Calculated properties

Q: What does DFT-HSE06 give for Au substituting for Pb in orthorhombic PbZrO₃ (lead zirconium oxide) in Imma (substitution level 1/8)?
A: The calculated width of the largest electronic gap close to E_F is 2.980 eV, the calculated HOMO-LUMO gap is 0.000 eV, the total spin magnetic moment of the cell is 1 Bohr magnetons and the largest local spin magnetic moment μ_spin is 0.302 Bohr magnetons.

Q: What does SCAN give for a neutral Al vacancy (site 3 of 3) in Al3GaN4 in P3m1 (32-atom cell)?
A: The calculated width of the largest electronic gap close to E_F is 1.496 eV and the calculated HOMO-LUMO gap is 0.815 eV.
In experiments on Al0.75Ga0.25N (alloy, wurtzite, P63mc), the band gap is 5.25 eV (film, 300 K, deep-UV photoluminescence).

Q: What does SCAN+rVV10 give for Ge substituting for O (site 1 of 3) in tetragonal Sr₂SnO₄ (distrontium stannate) in P4₂/ncm (substitution level 1/16) (remark: doubtful: the moment doesn't fit the electron count, so bands are partly filled on this k-mesh)?
A: The calculated width of the largest electronic gap close to E_F is 0.711 eV and the calculated HOMO-LUMO gap is 0.000 eV.
In the lab, undoped Sr2SnO4 (Cmce) shows an optical gap of 4.6 eV (roughly, at an unstated temperature, by optical absorption).

Q: What does SCAN give for Sr substituting for Ba (8-fold site) in Ba2CaPd3O6 in Fmmm (25% Sr)?
A: The calculated width of the largest electronic gap close to E_F is 1.789 eV and the calculated HOMO-LUMO gap is 1.789 eV.

Task: estimate the HISS result for trigonal Ga₃AlSe₂S₂ in P3m1.
Answer: calculated width of the largest electronic gap close to E_F 2.278 eV and calculated HOMO-LUMO gap 2.278 eV

Task: estimate the MS2 result for rhombohedral ordered AlAs₀.₆Sb₀.₄ in R3m.
Answer: calculated width of the largest electronic gap close to E_F 1.113 eV and calculated HOMO-LUMO gap 1.113 eV

Task: estimate the DD-RSH-CAM result for AlAsSe3 in C2/m.
Answer: calculated width of the largest electronic gap close to E_F 1.719 eV and calculated HOMO-LUMO gap 1.719 eV

Task: estimate the DFT-HSE06 result for Ca substituting for Sr in Ruddlesden-Popper Sr2TiO4 in I4/mmm (1 in 10).
Answer: calculated width of the largest electronic gap close to E_F 3.494 eV and calculated HOMO-LUMO gap 3.494 eV
When undoped Sr2TiO4 (I4/mmm) is measured, the band gap is 3.52 eV (powder, 295 K, diffuse reflectance).

Q: What does PBEsol+D3(BJ) give for In substituting for Tl in LiTlSe2 in I-42d (1 in 8)?
A: The calculated width of the largest electronic gap close to E_F is 0.911 eV and the calculated HOMO-LUMO gap is 0.911 eV.

Q: What does DFT-r2SCAN give for neutral F at an interstitial site in rhombohedral InGa₅Al₂As₈ in R3m (48-atom simulation cell)?
A: The calculated width of the largest electronic gap close to E_F is 0.732 eV and the calculated HOMO-LUMO gap is 0.000 eV.

Q: What does LDA (VWN) give for 2H-WTe2 in P63/mmc?
A: The calculated width of the largest electronic gap close to E_F is 0.854 eV and the calculated HOMO-LUMO gap is 0.854 eV.
Experimentally, WTe2 (1T' monolayer, Pmn21) has a band gap of 0.06 eV (monolayer, film, ARPES).

Q: What does DFT-HSE06 give for monoclinic Mg₃WO₆ in P2₁/c?
A: The calculated width of the largest electronic gap close to E_F is 4.654 eV and the calculated HOMO-LUMO gap is 4.654 eV.

Q: What does DFT-HSE06 give for trigonal NaGeBiTe₃ in P3m1?
A: The calculated width of the largest electronic gap close to E_F is 1.359 eV and the calculated HOMO-LUMO gap is 1.359 eV.

Q: What does SOGGA give for Nb substituting for Ta in tetragonal CaTaNO₂ in I4/mcm (substitution level 1/8)?
A: The calculated width of the largest electronic gap close to E_F is 0.996 eV and the calculated HOMO-LUMO gap is 0.996 eV.
In experiments on undoped CaTaNO2 (perovskite, Pnma), the band gap is 2.4 eV.

Task: estimate the evGW0@r²SCAN result for a neutral Zn-on-Be antisite in orthorhombic BeZnSe₂ in Pmc2₁ (32-atom simulation cell).
Answer: calculated width of the largest electronic gap close to E_F 3.810 eV and calculated HOMO-LUMO gap 3.810 eV

Task: estimate the DFT (LDA) result for In5Al2P7 in P1.
Answer: calculated width of the largest electronic gap close to E_F 0.972 eV and calculated HOMO-LUMO gap 0.972 eV

Task: estimate the DFT-HSE06 result for S substituting for O in rhombohedral NiPtO₃ in R-3 (substitution level 1/24) (remark: not the ground state).
Answer: calculated width of the largest electronic gap close to E_F 2.798 eV, calculated HOMO-LUMO gap 2.798 eV, total spin magnetic moment of the cell 16 Bohr magnetons and largest local spin magnetic moment μ_spin 1.737 Bohr magnetons

Q: What does DFT-HSE06 give for rhombohedral ordered CdS₀.₇₅Se₀.₂₅ in R3m?
A: The calculated width of the largest electronic gap close to E_F is 1.637 eV and the calculated HOMO-LUMO gap is 1.637 eV.

Task: estimate the DFT-r2SCAN result for Si substituting for P (site 4 of 8) in rhombohedral ordered In₀.₇₅Ga₀.₂₅P in R3m (substitution level 1/24).
Answer: calculated width of the largest electronic gap close to E_F 0.513 eV and calculated HOMO-LUMO gap 0.000 eV
Measurements on In0.75Ga0.25P (P63mc) find a band gap of 1.6 eV (nanostructure, 10 K, photoluminescence assigned to band-to-band emission).

Task: estimate the DFT-HSE06 result for Mo substituting for Si in orthorhombic CuSiO₃ (copper(II) metasilicate) in Pmma (substitution level 1/8) (remark: not the ground state; doubtful).
Answer: calculated width of the largest electronic gap close to E_F 1.749 eV, calculated HOMO-LUMO gap 1.663 eV, total spin magnetic moment of the cell 6 Bohr magnetons and largest local spin magnetic moment μ_spin 1.429 Bohr magnetons
Measurements on undoped CuSiO3 (dehydrated dioptase, R-3) find a band gap of 3.52 eV (powder, 300 K, UV-VIS reflectance).

Task: estimate the evGW0@r²SCAN result for Hg substituting for Zn (site 3 of 4) in tetragonal ordered ZnS₀.₈₇₅Se₀.₁₂₅ in P-4m2 (x_Hg = 12.5%).
Answer: calculated width of the largest electronic gap close to E_F 2.506 eV and calculated HOMO-LUMO gap 2.506 eV

Q: What does DD-r²SCANH give for W2SeTe3 in P-3m1?
A: The calculated width of the largest electronic gap close to E_F is 0.838 eV and the calculated HOMO-LUMO gap is 0.838 eV.

Task: estimate the DFT-r2SCAN result for Cl substituting for Se (site 2 of 3) in tetragonal Cd₇Se₆Te in I-4m2 (substitution level 1/12).
Answer: calculated width of the largest electronic gap close to E_F 0.652 eV and calculated HOMO-LUMO gap 0.000 eV

Task: estimate the PBEsol+SOC result for NdH2O2Cl in P21/m.
Answer: calculated width of the largest electronic gap close to E_F 0.362 eV and calculated HOMO-LUMO gap 0.362 eV